First-principles data

## Ba$_4$YSbO$_8$ [Cmmm]
GW (G0W0 from HSE06) results
theoretical energy gap: 5.07 eV

## Zn$_6$NSbBi$_2$ [Fm-3m]
PBEsol results
heat of formation: 0.32 eV atom⁻¹

## rock-salt scandium phosphide
PBEsol results
cell volume per atom: 18.1 Å³/atom
lab value: volume 18.74 Å³/atom (diffraction)

## NaAcFeH6 [P3m1]
PBEsol results
heat of formation: -0.40 eV atom⁻¹

## CsNa$_2$BiSe$_4$ [I-42m]
vdW-DF-cx results
theoretical minimum direct energy gap: 0.495 eV

## HfWMn4 [F-43m]
WC results
DOS near E$_F$ (about ±0.2 eV): 1.627 states/eV per atom

## Ta2IrAl3 [P63/mmc]
r2SCAN-L results
cell volume per atom: 15.3 Å³/atom

## CsCl-type ScRh
LDA results
heat of formation: -1.03 eV atom⁻¹
lab value: formation enthalpy -189 kJ/mol, or -0.979 eV/atom

## GdFeGe$_2$ [Cmcm]
MACE-MPA-0 (machine-learned potential) results
lowest zone-center optical phonon frequency (negative if imaginary): -51.77 cm^-1

## SrPtAl$_2$ [P2$_1$/m], on the lattice of SrFeAl2
PBEsol results
θ$_D$ from elastic constants: 289.2 K

## Zr$_3$Au$_2$In [P4/mmm]
MS2 results
cell volume per atom: 20.0 Å³/atom

## Sr$_2$Sc$_2$O$_5$ [P4/mmm], -3% uniaxial strain along [100], other dimensions held
HSE06 results
m$_e$*: 0.74 m0